Computed values

Task: estimate the DFT-LDA result for K3NaF4 (Pm-3m) (remark: doubtful: it includes the strain energy of another functional's geometry).
Answer: E_mix (ref. NaF and KF, both Fm-3m) 50.74 meV per atom

In the lab, Zn (P63/mmc) shows a resistivity of 5.9 μΩ cm (hexagonal, single crystal, in the basal plane, 298 K).
Task: estimate the DFT (PBEsol) result for hcp zinc (remark: doubtful).
Answer: ρph(300 K) in the ab plane 6.799 μΩ cm

When unstrained CuZn (Pm-3m) is measured, the volume is 12.77 Å³/atom (diffraction).
Q: What does DFT (PBE) give for beta-brass (CuZn) (Pm-3m) (+2% biaxial strain in the (111) plane)?
A: The atomic volume is 13.5 Å³ per atom.

Measurements on GaP (F-43m) find a volume of 20.24 Å³/atom (diffraction).
Q: What does PBEsol+D3(BJ) give for gallium phosphide?
A: The atomic volume is 19.6 Å³ per atom.

Q: What does r2SCAN meta-GGA give for hexagonal close-packed lanthanum?
A: The near-Fermi-level density of states (DOS, window half-width ≈ 0.2 eV) is 1.784 states/eV per atom, the orientationally averaged unscreened plasma frequency is 4.933 eV, the bare in-plane plasma frequency ωp,ab is 4.633 eV, the intraband plasma frequency ωp (E ∥ c) is 5.484 eV, the bulk resistivity × MFP, directional mean is 9.327 10⁻¹⁶ Ω m² and the resistivity–mean free path product in the basal plane is 11.18 10⁻¹⁶ Ω m².

Task: estimate the r2SCAN meta-GGA result for C3Hf2Nb2 (I4/mmm, tetragonal) (lattice parameters set to Nb2W2C3 values).
Answer: near-Fermi-level density of states (DOS, window half-width ≈ 0.2 eV) 0.529 states/eV per atom

Q: What does DFT (PBE) give for PtS (P42/mmc) (+0.5% uniaxial strain along [001])?
A: The strain energy per atom is 0.256 meV per atom and the axial stress under uniaxial loading (tensile positive) is 0.867 GPa.

Q: What does rev-vdW-DF2 give for 2H-MoSSe (P63mc, hexagonal) ((0001) biaxial strain, ε = +1%)?
A: The lowest zone-center optical phonon frequency (negative if imaginary) is 27.27 cm^-1, the average lattice thermal conductivity at 300 K is 38.44 W/mK, the in-plane (⊥ c) lattice thermal conductivity at 300 K is 55.89 W/mK, the lattice contribution to the c-axis thermal conductivity at 300 K is 3.537 W/mK and the lattice thermal conductivity (κxx + κyy + κzz)/3 at 300 K with one isotope per element is 43.37 W/mK.

Experiment gives unstrained AlAs (F-43m) a smallest direct gap of 3.0 eV (approximate).
Q: What does PBEsol+D3(BJ) give for AlAs (F-43m) (on the lattice of AlP)?
A: The calculated lowest direct bandgap is 2.977 eV.

Q: What does PET-MAD-S 1.6+D3(BJ) (machine-learned potential) give for zinc germanium nitride (R-3m, rhombohedral)?
A: The K0 is 225 GPa.

Q: What does DFT (PBEsol) give for L12 Rh3Ta?
A: The Γ-point frequency of the computational cell's topmost phonon branch is 269.3 cm^-1, the ν (Hill average) is 0.255, the polycrystalline longitudinal sound velocity is 6.057 km/s, the transverse elastic wave velocity in the polycrystal is 3.474 km/s and the Debye temperature from elastic constants is 474.2 K.

Task: estimate the DFT (PBE) result for AlInO3 (R3m, rhombohedral) ((0001) biaxial strain, ε = +2.4%) (remark: doubtful).
Answer: hole conductivity effective mass (directional harmonic mean) 1.724 m0